DFT results

triclinic NaGdF4 (P1, triclinic)
functional: r2SCAN+U ΔSCF, scaled to measurement
estimated E_abs (Ce³⁺, lowest 4f→5d): 5.04 eV

beta-LuBO3
functional: PBEsol ΔSCF, scaled to measurement
estimated E_abs (Ce³⁺, lowest 4f→5d): 3.74 eV

Sr2LaSbO6 (P21/c)
functional: r2SCAN+U ΔSCF, scaled to measurement
estimated E_abs (Ce³⁺, lowest 4f→5d): 2.98 eV

Na3GdI3Br3 (Cm)
functional: r2SCAN+U ΔSCF, scaled to measurement
estimated E_abs (Ce³⁺, lowest 4f→5d): 3.24 eV

orthorhombic Gd2Si2O7 (Pnma, orthorhombic)
functional: r2SCAN+U ΔSCF, scaled to measurement
estimated E_abs (Ce³⁺, lowest 4f→5d): 3.75 eV

Na3GdI6 (C2)
functional: r2SCAN+U ΔSCF, scaled to measurement
estimated E_abs (Ce³⁺, lowest 4f→5d): 3.16 eV

cubic La2Zr2O7 (Fd-3m, cubic)
functional: r2SCAN+U ΔSCF, scaled to measurement
estimated E_abs (Ce³⁺, lowest 4f→5d): 3.40 eV

orthorhombic BaLaGaO4 (P212121, orthorhombic)
functional: r2SCAN+U ΔSCF, scaled to measurement
estimated E_abs (Ce³⁺, lowest 4f→5d): 3.25 eV

monoclinic SrAl2O4 (P21, monoclinic)
functional: r2SCAN+U ΔSCF, scaled to measurement
estimated E_abs (Ce³⁺, lowest 4f→5d): 3.69 eV

Sr4As2O (I4/mmm)
functional: r2SCAN+U ΔSCF, scaled to measurement
estimated E_abs (Ce³⁺, lowest 4f→5d): 2.09 eV

hexagonal BaThCl6 (P-6, hexagonal)
functional: r2SCAN+U ΔSCF, scaled to measurement
estimated E_abs (Ce³⁺, lowest 4f→5d): 4.17 eV

monoclinic BaMg2Ga2N4 (Cm, monoclinic)
functional: r2SCAN+U ΔSCF, scaled to measurement
estimated E_abs (Ce³⁺, lowest 4f→5d): 2.35 eV